Simulation summary

## SrAu2Al2 (P4/nmm), (100) surface, 6.7 Å film
HSE results
calculated band-gap energy: 0.00 eV

## 2H-VSe2, two-dimensional (2D) nanosheet, 1L
HSE06+D3(BJ) results
calculated band-gap energy: 0.87 eV

## Ag5PO4Te (P4/nmm, tetragonal), Sb_P center, sublattice concentration 1/4
HSE results
calculated largest eigenvalue gap in the neighborhood of the Fermi level: 1.122 eV
calculated energy gap between occupied and unoccupied states: 1.122 eV

## B5P2AsSb2 (C2, monoclinic)
HSE results
remark: doubtful
m_e*: 0.29 mₑ

## ZnCd4S3Se2 (0 1 0) (Cm, monoclinic), 6.2 Å thick
HSE03 results
VBM depth below vacuum: 6.24 eV

## Sc4RuAg (P4/mmm)
LDA results
DOS near E_F (about ±0.4 eV): 1.261 states/eV per atom

## PtRhSi (F-43m, cubic)
SG4 results
DOS near E_F (about ±0.4 eV): 0.326 states/eV per atom

## Ta3Nb2Te4 (Cm)
GGA-PBEsol results
DOS near E_F (about ±0.4 eV): 0.603 states/eV per atom
Hill-averaged shear modulus G_H: 43.65 GPa
Young's modulus (Voigt–Reuss–Hill average): 114.7 GPa
highest zone-center phonon frequency of the computed cell: 229.9 1/cm
ν (Hill average): 0.314
v_L (polycrystal): 3.858 km s⁻¹

## W3Se2S3Te (Cm)
PET-OMat-S+D3(BJ) (machine-learned potential) results
V/N: 19.6 Å3/atom

## SrBa (P6_3/mmc, hexagonal), K_Ba center, sublattice concentration 1/18
HSE results
substitution energy E_sub: 0.33 eV

## Cu2Pd5Sb (C2/m, monoclinic), v_Cu^{0} center, 32-atom supercell
r²SCAN results
DOS near E_F (about ±0.4 eV): 0.392 states/eV per atom

## Sn5Ge2Si5 (P3m1, trigonal), v_Si^{0} center (site 3 of 5), 36-atom simulation cell, with respect to the elemental phases
r²SCAN results
formation energy E_f: 1.93 eV

## Al2FeMn, (110) thin film, around 8 angstroms thick, outermost aluminum swapped out for indium
r²SCAN results
net spin moment: 1.34 μ_B/atom

## Mg3PdCu (Cmcm), (100) surface, 6.7 Å film
rev-vdW-DF2 results
workfunction: 4.04 eV

## Nb2BGe (P6_3/mmc, hexagonal), Ga_Ge center, sublattice concentration 1/8
SCAN results
remark: doubtful: it includes the strain energy of another functional's geometry
substitution energy E_sub: 0.30 eV

## AgAu7Sn8Sb8 (P1)
r²SCAN results
remark: doubtful
DOS near E_F (about ±0.4 eV): 0.276 states/eV per atom

## 4H-AgI (P6_3mc, hexagonal), two-dimensional (2D) nanosheet, N = 3 layers
LDA results
electron affinity χ: 4.35 eV

## TiZrHf2N4 (R-3m, rhombohedral)
GGA-PBEsol results
min. optical phonon freq. at Γ (imag. as negative): 93.96 1/cm

## Y2TeS (P63/mmc), N substituting for S, 1 in 8
MS-B86bl results
DOS near E_F (about ±0.4 eV): 0.299 states/eV per atom

## Ca2Cs4Cl4IBr3 (Amm2, orthorhombic)
PET-OMAD-S (machine-learned potential) results
ΔE_f: -2.14 eV/atom

## Ga2Al10As3P5Sb4 (Cm)
r²SCAN results
V/N: 23.9 Å3/atom

## YSO (Cmce, orthorhombic), O_i^{0} center, 36-atom simulation cell, with respect to the elemental phases
r2SCAN+rVV10 results
formation energy E_f: -0.87 eV

## NbLiO2 (P6_3/mmc, hexagonal), Ru_Nb center, sublattice concentration 1/8
MACE-MPA-0 (machine-learned potential) results
substitution energy E_sub: 3.76 eV

## RhWO5 (Pmma)
HSE results
calculated band-gap energy: 0.00 eV

## WPt3 (Pmmn), (001) surface, 9.7 Å film
r²SCAN results
DOS near E_F (about ±0.2 eV): 0.646 states/eV per atom

## SnAgAu4 (C2/m, monoclinic)
r²SCAN results
V/N: 18.4 Å3/atom

## Al2Y3 (P4/mbm, tetragonal), Al_Y^{0} center (6-fold site), 30-atom supercell
HSE results
DOS near E_F (about ±0.4 eV): 0.764 states/eV per atom

## InGaN2 (Pm)
DD-RSH-CAM results
calculated largest eigenvalue gap in the neighborhood of the Fermi level: 1.411 eV
calculated energy gap between occupied and unoccupied states: 1.411 eV
expt.: In0.5Ga0.5N (alloy, wurtzite, P63mc): band gap 1.75 eV (film, 295 K, optical absorption)

## BaMg3La2 (P4/mmm)
GGA-PBEsol results
ΔE_f: -0.07 eV/atom

## Hf5Ge3 (P6_3/mcm, hexagonal), Mg_Hf center (15-fold site), sublattice concentration 1/20
HSE results
DOS near E_F (about ±0.4 eV): 0.361 states/eV per atom

## Pd4CoFe (1 0 1) (P4/mmm, tetragonal), 10.5 Å thick
GGA-PBEsol results
E_surf: 2.09 J m⁻²

## NiCoFe2 (Cm, monoclinic), Fe_Ni^{0} center, 36-atom supercell
GGA-PBEsol results
remark: doubtful: two programs disagree under PBEsol
total magnetization of the cell: 63.36 Bohr magnetons